DFT results

| compound | space group | case | functional | phonon resistivity ρph perpendicular to c at T = 300 K [μΩ·cm] | ρph(300 K) along c [μΩ·cm] | total EPC strength λ | electronic mean free path at T = 300 K [nm] | lab value |
|---|---|---|---|---|---|---|---|---|
| RuO2 | P42/mnm | +1% uniaxial strain along [001], other dimensions held | PBEsol | 36.92 | 38.93 | 0.785 | 4.485 | unstrained RuO2 (P42/mnm): resistivity = 28 μΩ cm (295 K), resistivity = 36 μΩ cm (along c, 295 K, AC four-probe) |
| epsilon-zirconium dihydride | - | - | r²SCAN | 14.79 | 14.53 | 0.211 | 14.46 | - |